Computed values

rock-salt magnesium monosulfide (space group Fm-3m, #225) by PBEsol, at 300 K with vibrations -> finite-temperature volume V at 300 K (DFT-PBEsol, vibrations included) 17.71 Å^3/atom; vs experimental value: volume 17.61 Å³/atom (diffraction)
PdAlO2 (space group R-3m, #166) by PBEsol with the coupling to phonons -> Sommerfeld coefficient 1.15 mJ/(mol K²)